Simulation summary

Q: What does GGA-PBEsol give for Sc substituting for Nb in Nb2Cr3Fe in R-3m (1 in 8)?
A: The density of states within about 0.4 eV of the Fermi level is 1.280 states/eV per atom, the spin polarisation near the Fermi level is 4.58 %, the net spin moment of the cell is 3.094 μB and the largest spin moment on one atom is 0.894 μB.

Experimentally, bulk Nb5 Se4 (I4/m) has a band gap of 0 eV (a metal, no gap).
Task: estimate the r2SCAN+SOC result for the (110) surface of tetragonal Nb5 Se4 in I4/m, tetragonal (20.9 Å thin film).
Answer: calculated band gap 0.00 eV

In experiments on undoped SnS2 (4-layer polytype, P63mc), the band gap is 2.22 eV (optical absorption).
Q: What does PBE0 give for substitutional Mo on the Sn site in 4H-SnS2 (1 out of 8) (remark: doubtful: the moment doesn't fit the electron count, so bands are partly filled on this k-mesh)?
A: The calculated widest gap near the Fermi level is 0.318 eV, the calculated gap between filled and empty levels is 0.000 eV, the net spin moment of the cell is 1 μB and the largest spin moment on one atom is 0.931 μB.

Task: estimate the LDA (VWN) result for tetragonal Al2 Co3 Ta1 in P4/mmm, tetragonal.
Answer: calculated band gap 0.00 eV

Q: What does r²SCAN give for orthorhombic Co5 Ta1 Ti6 in Immm, orthorhombic (remark: doubtful)?
A: The volume is 13.9 Å³ per atom.

Task: estimate the HSE06 result for a neutral Se antisite on the Ge site (next to 4 S, 1 Se and 1 Te) in monoclinic Ge6 S3 Se2 Te1 in Cm, monoclinic (36-atom host supercell).
Answer: calculated widest gap near the Fermi level 0.501 eV and calculated gap between filled and empty levels 0.000 eV

Q: What does HSE06 give for the (001) surface of orthorhombic Cu1 Hf6 Zn5 in Immm, orthorhombic (20.7 Å thin film)?
A: The calculated band gap is 0.00 eV.

Task: estimate the r²SCAN result for the (010) surface of HfTi7N4 in Imm2 (10.4 Å film).
Answer: work function 3.60 eV

Q: What does LAK give for substitutional Sn on the Ge site in monoclinic Ge2 Hf1 O8 Si1 in C2/m, monoclinic (1 out of 4)?
A: The calculated widest gap near the Fermi level is 3.416 eV and the calculated gap between filled and empty levels is 3.416 eV.

Q: What does LDA give for monoclinic Cu1 Sc1 Sr1 Te3 in P21/m, monoclinic (remark: doubtful: it includes the strain energy of another functional's geometry)?
A: The formation energy is -1.11 eV per atom.

Task: estimate the GGA-PBEsol result for substitutional Ni on the Fe site in tetragonal B2 Fe1 Mo2 in P4/mbm, tetragonal (1 out of 6).
Answer: density of states within about 0.4 eV of the Fermi level 0.542 states/eV per atom, spin polarisation near the Fermi level -23.06 %, net spin moment of the cell 8.658 μB and largest spin moment on one atom 1.642 μB

Q: What does GGA-PBEsol give for the (010) surface of ZrTiNbN3 in C2/c (14.0 Å film)?
A: The surface energy is 2.59 J/m².